DFT results

C3Ge3Si5Sn (P3m1, no. 156) was studied in PET-OMat-S (machine-learned potential), where its formation energy equals 0.36 eV per atom. Within PBEsol, CHfNV (P4/mmm, no. 123) is found to have a formation energy of -1.01 eV per atom. Co3Cu3Sn2 (R-3m) was studied in LDA (remark: doubtful: it includes the strain energy of another functional's geometry), where its formation energy equals 0.13 eV per atom. Within r2SCAN, BiLi2NbO6 (R3, no. 146) (remark: doubtful: it includes the strain energy of another functional's geometry) is found to have a formation energy of -2.01 eV per atom. Within r2SCAN, HfZr3O8 (P-4m2) is found to have a formation energy of -3.73 eV per atom. CaO6PbZr2 (P4/mmm, no. 123) was studied in PBEsol, where its formation energy equals -2.86 eV per atom. Within RPBE, CdSbSnCl (Pmmn) (remark: doubtful: it includes the strain energy of another functional's geometry) is found to have a formation energy of -0.24 eV per atom. Mo5N6W (C2/m, no. 12) was studied in r2SCAN (remark: doubtful: it includes the strain energy of another functional's geometry), where its formation energy equals -0.45 eV per atom. Within MACE-MPA-0 (machine-learned potential), CoPt (Imm2, no. 44) is found to have a formation energy of -0.07 eV per atom. When CoPt (P4/mmm) is measured, the formation enthalpy is -25 kJ/mol, or -0.13 eV/atom (thermochemical compilation). Al6Cu2Mo2Ta (Cm, no. 8) was studied in PET-OMat-S (machine-learned potential), where its formation energy equals -0.15 eV per atom. Within PET-MAD-S 1.6 (machine-learned potential), Al2AsN (P3m1, no. 156) is found to have a formation energy of -0.65 eV per atom. Ti2IrPtSi4 (Pm) was studied in r2SCAN+rVV10 (remark: doubtful: it includes the strain energy of another functional's geometry), where its formation energy equals -0.55 eV per atom. Within PBE, CN2Ta2V (Amm2, no. 38) is found to have a formation energy of -0.86 eV per atom. Within PBE, Al2LuO6Y (R32, no. 155) is found to have a formation energy of -3.27 eV per atom. CdMg6S7 (R-3m, no. 166) was studied in PBE, where its formation energy equals -1.29 eV per atom. Within PBEsol, HfPtSi2 (Pmn21) is found to have a formation energy of -0.71 eV per atom. GeMg2O6Si (R3, no. 146) was studied in PBE, where its formation energy equals -2.35 eV per atom. Ga3O6Sc (R3, no. 146) was studied in MACE-MPA-0 (machine-learned potential), where its formation energy equals -2.38 eV per atom. Within rSCAN, AlTaO4 (aluminum tantalate) (P-4m2, no. 115) (remark: doubtful: it includes the strain energy of another functional's geometry) is found to have a formation energy of -3.03 eV per atom. Within r2SCAN+rVV10, Hg4SSe2Te (Cm, no. 8) (remark: doubtful: it includes the strain energy of another functional's geometry) is found to have a formation energy of -0.15 eV per atom. CaHf2O6Pb (P4/mmm, no. 123) was studied in MACE-MPA-0 (machine-learned potential), where its formation energy equals -3.06 eV per atom. Within LAK, AlIn3P4 (I-42m, no. 121) (remark: doubtful: it includes the strain energy of another functional's geometry) is found to have a formation energy of -0.52 eV per atom. HfZrVN3 (P3m1) was studied in revTPSS (remark: doubtful: it includes the strain energy of another functional's geometry), where its formation energy equals -1.55 eV per atom. Within PBE+D3(BJ), MoReS2Se2 (P-6m2, no. 187) is found to have a formation energy of -0.53 eV per atom. In4PN3 (P-43m) was studied in PBEsol, where its formation energy equals 0.06 eV per atom. Within PBE, Al10MnTa (P312, no. 149) (remark: doubtful: it includes the strain energy of another functional's geometry) is found to have a formation energy of -0.16 eV per atom. CdHg3MgS5 (Imm2, no. 44) was studied in PET-OMat-S (machine-learned potential), where its formation energy equals -0.48 eV per atom. Within PET-OMat-S (machine-learned potential), GeRh3 (Pm-3m, no. 221) is found to have a formation energy of -0.22 eV per atom. Cu2InAlO4 (C2/m) was studied in PBEsol, where its formation energy equals -1.60 eV per atom. Within PBEsol, CsGaOTe (Pmm2, no. 25) is found to have a formation energy of -1.02 eV per atom. Within r2SCAN, LaPbAlTiO6 (P42/mmc) is found to have a formation energy of -3.09 eV per atom. NiSi4Zr3 (Pm, no. 6) was studied in SevenNet-0 (machine-learned potential), where its formation energy equals -0.71 eV per atom.